Computed values

Formula & Symmetry & Case & Functional & Remark & Result & observed \\
\hline
tetragonal NbP & I41md & - & PBEsol & - & stiffness matrix element C44 113.9 GPa; ν_H 0.259; polycrystalline longitudinal elastic wave velocity v_l 7.368 km/s; transverse wave speed c_T in a polycrystalline solid 4.205 km/s; θ_D^el 557.6 K & C44 109 GPa (tetragonal non-centrosymmetric, single crystal, 77 K, ultrasound pulse-echo) \\
orthorhombic TaAl & Cmmm & - & PBEsol & - & mean atomic volume 16.5 A^3/atom & - \\
rhombohedral Yb2RbTlS2Se2 & R3m & -3.6% biaxial strain in the (0001) plane & PET-OMat-S (machine-learned potential) & - & strain-induced change in total energy 20.87 meV/atom; mean in-plane stress σ_∥ (positive = tensile) -3.530 GPa & - \\
monoclinic Sn3GeSi2N8 & Pm & - & HSE06@PBE & - & computed direct band gap 2.296 eV & - \\
monoclinic CuC5N3H4S & P21 & at 6 GPa & HSE06 & - & computed band gap E_g 2.35 eV & - \\
cubic LaVO3 & Pm-3m & - & PBE & doubtful & spin polarisation near the Fermi level 25.75 %; maximum local spin moment 0.454 μ_B & LaVO3 (phase not stated): ordered moment 1.31 μB (for V, 4.2 K) \\
orthorhombic HfNbN2 & Imma & at 10 GPa & PBEsol & - & computed band gap E_g 0.00 eV & - \\
tetragonal ordered Zr0.5Ti0.5O2 & I-4m2 & - & HSE06 & - & computed direct band gap 4.075 eV & Zr0.5Ti0.5O2 (alloy, Pbcn): band gap 3.65 eV (diffuse reflectance at room temperature) \\
ScTlSe2 & R-3m & -1.2% uniaxial strain along [0001] & PBEsol & - & cell parameter a 3.916 Å; unit-cell parameter c 22.48 Å; mass per unit volume 6.795 g/cm^3; average nearest-neighbor distance 2.830 Å; shortest center-to-vertex distance in the Tl coordination polyhedron 3.195 Å; distance from Tl to its farthest first-shell neighbor 3.195 Å & unstrained ScTlSe2 (R-3m): a = 3.937, c = 23.194 Å (powder) \\
monoclinic HfNbSi2O8 & P2 & - & SevenNet-l3i5 (machine-learned potential) & without LO-TO splitting & highest phonon wavenumber at q = 0 (without LO–TO splitting) 843 cm^-1 & - \\
hexagonal Zn4Bi3Sb & P-6m2 & - & MACE-MPA-0 (machine-learned potential) & - & min. optical phonon freq. at Γ (imag. as negative) 27.83 cm^-1 & - \\
monoclinic KNbO3 & Pm & - & HSE06@PBE & - & computed band gap E_g 3.80 eV & - \\
Mg2Ge2N3Cl3 & R3 & on the lattice of Cd2Ge2N3Cl3 & r2SCAN & - & average nearest-neighbor distance 2.151 Å; average first-shell bond length around the Mg site 2.419 Å & - \\
MoTe2 & - & nanosheet & LDA & - & electron affinity 3.94 eV & - \\
orthorhombic NbZrVN3 & Fmm2 & - & MACE-MPA-0 (machine-learned potential) & - & θ_D^el 559.3 K & - \\
SnGe3 & P63mc & +1.5% uniaxial strain along [0001] & GFN1-xTB (tight binding) & - & strain-induced change in total energy 1.630 meV/atom; uniaxial stress (+ tensile, − compressive) 1.260 GPa & - \\